Simulation summary

TiWAl2 [P4/mmm] by EAM (force field) → polycrystalline shear modulus in the Voigt-Reuss-Hill approximation 24.65 GPa, Hill-averaged Young's modulus 68.71 GPa, second-order elastic constant C<sub>11</sub> 202.3 GPa, second-order elastic constant C<sub>12</sub> 66.85 GPa, second-order elastic constant C<sub>13</sub> 83.42 GPa, second-order elastic constant C<sub>33</sub> 121.0 GPa
Ba<sub>2</sub>YNbO<sub>6</sub> [Fm-3m], +1.5% isotropic strain within the (001) plane by GW (G0W0@PBE) → calculated band-gap energy 4.38 eV; vs measured: unstrained Ba2YNbO6 (Fm-3m): band gap 3.8 eV (powder, diffuse reflectance)
BaCaTi<sub>2</sub>O<sub>6</sub> [Amm2], -1% isotropic strain within the (001) plane by PBE → m<sub>e</sub>* 0.78 m0
alpha-quartz SiO2 [P3121] by BKS (force field) → volume per atom 12.7 Å³ per atom; vs measured: volume 12.56 Å³/atom (diffraction)
RuIrSi<sub>4</sub> [R-3m] by PBEsol → theoretical density 7.481 g cm⁻³, nearest-neighbor distance averaged over all atoms 2.457 Å, a-axis lattice constant 3.831 Å, lattice constant c 21.26 Å, average nearest-neighbor distance at the 8-coordinate Ir site 2.468 Å
SrRu<sub>2</sub>As<sub>2</sub> [I4/mmm], -3% uniaxial strain parallel to [100] by SevenNet-0 (machine-learned potential) → volume per atom 20.1 Å³ per atom
Y<sub>2</sub>ScGaN<sub>4</sub> [R3m] by PET-OMat-S+D3(BJ) (machine-learned potential) → formation energy from the elements -1.47 eV per atom
HfN [F-43m] by PET-OMAD-S (machine-learned potential) → bulk modulus 194 GPa; vs measured: HfN (rock salt, Fm-3m): bulk modulus 306 GPa (from single-crystal elastic constants)
beta-GeTe by PBEsol → a-axis lattice constant 5.908 Å, theoretical density 6.450 g cm⁻³, nearest-neighbor distance averaged over all atoms 2.954 Å; vs measured: a = 6 Å (cubic rock-salt), density 6.16 g/cm³ (cubic, 298 K)
rutile SnO<sub>2</sub> [P4<sub>2</sub>/mnm] by MS2 → volume per atom 12.1 Å³ per atom; vs measured: volume 11.92 Å³/atom (diffraction)
Al<sub>4</sub>TeSe<sub>2</sub>S [P3m1], +2.25% shear, axes [1-100] and [0001] by PBE+D3(BJ) → ΔE vs. the undeformed cell 0.393 meV atom⁻¹, stress in shear 0.215 GPa
TaNbFe<sub>4</sub>In<sub>2</sub> [R-3m], +1.2% isotropic strain within the (0001) plane by revPBE → ΔE vs. the undeformed cell 4.680 meV atom⁻¹, mean biaxial stress (tension positive) 4.073 GPa
trigonal ordered InTe0.25Se0.25S0.5 [P3m1] by optB88-vdW (remark: doubtful: the gap is so narrow that the bands may be crossed or inverted) → calculated direct band gap 0.022 eV
Si5GeN8 [Pm] by PW91 → calculated direct band gap 4.157 eV
PbSnSeTe [P4/mmm], +1% uniaxial strain parallel to [110] by PBE → volume per atom 32.5 Å³ per atom
Ba<sub>2</sub>SrTi<sub>3</sub>O<sub>9</sub> [P-3m1], -1% uniaxial strain parallel to [11-20] by PBE (remark: doubtful) → harmonic average of the effective mass of holes over crystal directions 1.147 m0
AlB<sub>2</sub> [P6/mmm] by PBEsol → volume per atom 8.5 Å³ per atom
Mg<sub>3</sub>FeF<sub>8</sub> [Cmmm] by PBEsol → magnetic moment per atom 0.33 μ_B/atom
Li<sub>6</sub>SnWS<sub>8</sub> [P-42m] by r²SCAN → formation energy from the elements -1.01 eV per atom
LiNbO3 [R-3], R3 order with 57% unlike pairs by PBEsol → energy difference ΔE with respect to the R3c ordered configuration 120.1 meV atom⁻¹
CdBr<sub>2</sub>, ultrathin sheet, lattice fixed to that of CdCl<sub>2</sub> by HSE06@PBE → ionization potential 7.76 eV
LaMnRuSi<sub>2</sub> [I-4m2], +3% uniaxial strain parallel to [100] by SevenNet-l3i5 (machine-learned potential) → ΔE vs. the undeformed cell 5.383 meV atom⁻¹, uniaxial stress (+ tensile, − compressive) 3.307 GPa
CdCl<sub>2</sub>, ultrathin sheet by PBE → formation energy from the elements -1.19 eV per atom
SiGe [P2<sub>1</sub>/m], -1.2% isotropic strain within the (001) plane by PBE → lowest q = 0 optical phonon frequency ν<sub>opt</sub> (minus sign if imaginary) 77.79 cm⁻¹